DFT results

crystal  symmetry  case  functional  remark  magnetic moment [μB per atom]  expt.
MoPI  No. 187  -  PBE  -  0.3  -
Cu7MnSb4  No. 38  -2% strain applied along the [001] axis  PBE  -  0.3  -
WVZr2Te8  -  sheet  PBEsol  not the ground state; doubtful  0.2  -
Cs2TlNiF6  Fm-3m  -  WC  -  0.1  -
VSe2  -  sheet  r²SCAN  -  0.4  -
MnCoNi6  P4/mmm  +3% shear strain between [100] and [001]  PBE  -  1.1  -
VOF  No. 148  -  LDA  -  0.7  -
GeReSe4  No. 156  at p = 0.5 GPa  LDA  -  0.1  -
V2WMoS8  P-6m2  -  LDA  -  0.0  -
CoMnRuSi  No. 216  -  LDA (VWN)  -  1.0  CoMnRuSi (alloy, Fm-3m): saturation moment per atom = 0.98 μB (3 K, vibrating sample magnetometry)
Li3FeN2  Ibam  at 8 GPa  PBE  -  0.1  -
VTi2HfO8  No. 6  +2.4% strain applied along the [100] axis  BLYP  -  0.1  -